{"compound": "CsAgAu₂S₂", "space_group": "No. 12", "method": "HSE06", "theoretical band gap E_g [eV]": 2.3}
{"compound": "Ca₂Y₂S₅", "space_group": "No. 38", "method": "HSE06", "theoretical direct gap E_g^dir [eV]": 1.39}
{"compound": "NaAgBr₂", "space_group": "No. 123", "method": "HSE06", "theoretical band gap E_g [eV]": 2.4}
{"compound": "pyrite PtP₂", "method": "PBE", "compression modulus [GPa]": 176}
{"compound": "NaMn₃ZnAs₃", "space_group": "No. 166", "method": "r²SCAN", "V/N [Å³ per atom]": 19}
{"compound": "TlBC₄N₄", "space_group": "No. 88", "method": "HSE06", "theoretical direct gap E_g^dir [eV]": 6.26}
{"compound": "MnUSnO6", "space_group": "P312", "method": "r2SCAN+U", "heat of formation [eV per atom]": -2.5}
{"compound": "ZrO2", "space_group": "P4/n", "method": "r2SCAN+rVV10", "V/N [Å³ per atom]": 11, "lab value": "ZrO2 (P21/c): volume = 11.74 Å³/atom (diffraction)"}
{"compound": "Nb2Mo2O11", "space_group": "C2/m", "method": "r²SCAN", "mass per unit volume [g cm⁻³]": 4.31, "cohesive energy per atom [eV per atom]": 6.07, "density of states at the Fermi energy [per eV per atom]": 0.134}
{"compound": "NaFe2O3", "space_group": "C2/m", "method": "r2SCAN+U", "V/N [Å³ per atom]": 11, "lab value": "NaFe2O3 (P-3m1): volume = 10.42 Å³/atom (diffraction)"}
{"compound": "TaW₃SiP", "space_group": "No. 5", "method": "r²SCAN", "magnetic moment per atom [μB per atom]": 0.0}
{"compound": "BaSnSe₂S", "space_group": "No. 62", "method": "r2SCAN+rVV10", "theoretical band gap E_g [eV]": 0.7}
{"compound": "SrSb₂O₄", "space_group": "No. 15", "method": "r2SCAN+rVV10", "magnetic moment per atom [μB per atom]": 0.0}
{"compound": "PH₃", "space_group": "No. 160", "method": "HSE06", "theoretical direct gap E_g^dir [eV]": 5.24}
{"compound": "Cs₂BiCl₆", "space_group": "No. 139", "method": "r2SCAN+rVV10", "heat of formation [eV per atom]": -1.7}
{"compound": "NaTaSe₃", "space_group": "No. 36", "method": "r²SCAN", "electronic DOS at the Fermi energy normalised by its emptier-side mean": 0.33, "electronic density of states (DOS) averaged over the emptier side [per eV per atom]": 0.25}
{"compound": "antiperovskite Fe₃NiN", "method": "r²SCAN", "maximum magnetic moment on an individual atom [Bohr magnetons]": 2.57, "magnetisation μ_0M [T]": 1.94, "abs((N_↑ − N_↓)/(N_↑ + N_↓)) at E_F [%]": 72, "magnetic energy difference ΔE = E_other − E_FM (lowest-energy other order) [meV per magnetic atom]": 102, "lab value": "saturation moment per atom = 1.43 μB (powder)"}
{"compound": "Ag3NbS4", "space_group": "I-42m", "method": "vdW-DF-cx", "heat of formation [eV per atom]": -0.4}
{"compound": "KNiF₅", "space_group": "No. 4", "method": "r²SCAN", "mass per unit volume [g cm⁻³]": 3.47, "energy above the convex hull of competing phases [meV atom⁻¹]": -30, "cohesive energy per atom [eV per atom]": 3.61}
{"compound": "Rh5Be4Ge", "space_group": "P4/nmm", "method": "r²SCAN", "mass per unit volume [g cm⁻³]": 9.23, "energy above the convex hull of competing phases [meV atom⁻¹]": 2, "cohesive energy per atom [eV per atom]": 5.30, "density of states at the Fermi energy [per eV per atom]": 0.25}
{"compound": "NbMn₂H₇", "space_group": "No. 9", "method": "r²SCAN", "V/N [Å³ per atom]": 8}
{"compound": "SrCa(CO₃)₂", "space_group": "No. 11", "method": "r²SCAN", "compression modulus [GPa]": 70}
{"compound": "Tl₃Au₄Te₃", "space_group": "No. 11", "method": "PBEsol", "mass per unit volume [g cm⁻³]": 10.76, "density of states at the Fermi energy [per eV per atom]": 0.18}
{"compound": "K₂PdS₂", "space_group": "No. 71", "method": "r2SCAN+rVV10", "mass per unit volume [g cm⁻³]": 3.49, "energy above the convex hull of competing phases [meV atom⁻¹]": -82, "cohesive energy per atom [eV per atom]": 3.57}